Calculated properties

r2SCAN predicts that BaZnGa in Pmma has a volume of 28.7 Å³ per atom.
r2SCAN predicts that trigonal Li3LuSb2 in P-3m1, trigonal has a volume of 20.6 Å³ per atom.
r2SCAN predicts that B-type Nd2O3 in C2/m has a volume of 15.8 Å³ per atom. Experimentally, Nd2O3 (P321) has a volume of 15.35 Å³/atom (diffraction).
PBE gives tetragonal YRhPtSi2 in P4/nmm, tetragonal a volume of 17.0 Å³ per atom.
r2SCAN predicts that trigonal Be2NbSi2N5 in P3m1, trigonal has a volume of 9.4 Å³ per atom.
r2SCAN+rVV10 predicts that monoclinic As2S in P2_1/m, monoclinic has a volume of 24.1 Å³ per atom.
r2SCAN gives hexagonal LiMn3Fe3P4 in P-6m2, hexagonal a volume of 11.9 Å³ per atom.
r2SCAN+rVV10 predicts that LiBaSrPt3 in R3m has a volume of 20.3 Å³ per atom.
PBE predicts that tetragonal NaAlSiS4 in I-4, tetragonal has a volume of 23.4 Å³ per atom.
r2SCAN+rVV10 gives tetragonal AgZnVS4 in I-4, tetragonal a volume of 21.4 Å³ per atom.
r2SCAN+rVV10 gives tetragonal LiCuGa2Te4 in I-42m, tetragonal a volume of 27.8 Å³ per atom.
r2SCAN gives KLi2VO4 in I-42m a volume of 12.4 Å³ per atom.
PBE gives cubic CaPd3O4 in Pm-3n, cubic a volume of 12.3 Å³ per atom. In the lab, CaPd3O4 (Pm-3n) shows a volume of 11.86 Å³/atom (diffraction).
HSE06 predicts that orthorhombic CsNaS in Pnma, orthorhombic has a volume of 29.9 Å³ per atom. Measurements on CsNaS (P4/nmm) find a volume of 30.43 Å³/atom (diffraction).
r2SCAN predicts that orthorhombic BaCuMnS3 in Cmcm, orthorhombic has a volume of 20.6 Å³ per atom.
r2SCAN+rVV10 predicts that Cs2NaAs7 in P21 has a volume of 32.5 Å³ per atom. Experimentally, Cs2NaAs7 (P21/c) has a volume of 32.60 Å³/atom (200 K, diffraction).
r2SCANh predicts that monoclinic Li2In2SiS6 in Cc, monoclinic has a volume of 22.2 Å³ per atom. In the lab, Li2In2SiS6 (Cc) shows a volume of 21.87 Å³/atom (296 K, diffraction).
r2SCAN gives orthorhombic Gd7Tl3C2 in Cmmm, orthorhombic a volume of 24.9 Å³ per atom.
r2SCAN+rVV10 predicts that tetragonal LiSiBO4 in I-4, tetragonal has a volume of 9.3 Å³ per atom. Experimentally, LiSiBO4 (I-4) has a volume of 9.29 Å³/atom (diffraction).
r2SCAN predicts that tetragonal SrPd2P2 in I4/mmm, tetragonal has a volume of 17.6 Å³ per atom. In the lab, it shows a volume of 17.48 Å³/atom (diffraction).
r2SCAN predicts that orthorhombic TiFe2B2 in Pmm2, orthorhombic has a volume of 9.9 Å³ per atom.
r2SCAN gives orthorhombic Ba7NiIn2 in Imm2, orthorhombic a volume of 49.5 Å³ per atom.
r2SCAN+U predicts that rhombohedral Al3CrO6 in R32, rhombohedral has a volume of 8.8 Å³ per atom.
r2SCAN predicts that rhombohedral NiMn2FeO6 in R3, rhombohedral has a volume of 9.8 Å³ per atom.
r2SCAN+U+rVV10 predicts that CsTi2BrCl4 in Cmmm has a volume of 27.8 Å³ per atom.
PBE gives tetragonal ScCuSi in P4/nmm, tetragonal a volume of 16.1 Å³ per atom.
r2SCAN predicts that tetragonal Na2(BF4)F in I-42m, tetragonal has a volume of 13.0 Å³ per atom.
PBE predicts that IrAl5 in I4/mcm has a volume of 16.9 Å³ per atom.
r2SCAN gives tetragonal In2CrS4 in I4_1/amd, tetragonal a volume of 21.7 Å³ per atom.
r2SCAN gives La3Bi2Sb in P-3m1 a volume of 36.4 Å³ per atom.
r2SCAN predicts that monoclinic Al(OH)F2 in C2/c, monoclinic has a volume of 8.6 Å³ per atom.
r2SCAN predicts that orthorhombic HgCdO2 in Cmcm, orthorhombic has a volume of 15.0 Å³ per atom. Experimentally, HgCdO2 (C2/m) has a volume of 15.04 Å³/atom (diffraction).